optB88-vdW run on BaLaFe2O6 [Fm-3m], spins alternating (111) planes finished: theoretical band gap = 0.00 eV
PBE+D3 run on LiInO2 [R-3m] (remark: doubtful) finished: orientationally averaged effective hole mass (harmonic average) = 1.164 m_e
PBE run on Cd2MgSe3 [P3m1], +3% uniaxial strain along [1-100] finished: effective mass of electrons = 0.10 m_e
PBE run on Sc3C2I [P-3m1], on the lattice of Y3C2I finished: mean nearest-neighbour (NN) spacing = 2.594 Å, mean distance between the Sc site and its first-shell neighbors = 2.495 Å
PBEsol run on rock-salt PbSe, +2% biaxial strain in the (111) plane, other dimensions held finished: total energy per atom referenced to zero strain = 8.117 meV atom⁻¹, mean biaxial stress (tension positive) = 2.100 GPa
HSE06 run on HfSiO4 [R-3m] finished: theoretical band gap = 5.33 eV; vs experimental value: HfSiO4 (amorphous): band gap = 6.0 eV
LDA+SOC run on Mo [Im-3m] finished: DOS near EF (about ±0.2 eV) = 0.616 states/eV per atom, mean Fermi speed = 8.021 10⁵ m/s
HSE06@PBE run on ZnCdSi2O6 [Cm] finished: theoretical band gap = 3.14 eV
HSE06@PBE run on Cs3K3O2Br2 [Fmmm] finished: theoretical minimum direct band gap = 1.899 eV
PBEsol+D3 run on In3GaSe3S [P3m1] finished: orientationally averaged effective hole mass (harmonic average) = 0.110 m_e
PBEsol run on CdHgZn2S4 [P3m1], +2% biaxial strain in the (10-10) plane, other dimensions held finished: theoretical minimum direct band gap = 0.568 eV
rev-vdW-DF2 run on SnPb2CGe2 [P3m1] finished: theoretical density = 7.504 g/cc, mean nearest-neighbour (NN) spacing = 2.543 Å, unit cell dimension a = 3.647 Å, unit cell dimension c = 13.26 Å, mean distance between the Pb site and its first-shell neighbors = 2.827 Å
PET-OMAD-S (machine-learned potential) run on rock-salt PbTe finished: atomic volume = 33.4 Å^3/atom; vs experimental value: volume = 33.90 Å³/atom (diffraction)
HSE03 run on InBN2 [P3m1] finished: theoretical minimum direct band gap = 1.597 eV
PBEsol run on BaZrS3 [P63/mmc] finished: unit cell dimension a = 6.776 Å, unit cell dimension c = 6.142 Å, theoretical density = 4.417 g/cc, mean nearest-neighbour (NN) spacing = 2.709 Å
revPBE run on ZrB2 [P6/mmm], on the lattice of AlB2 finished: theoretical band gap = 0.00 eV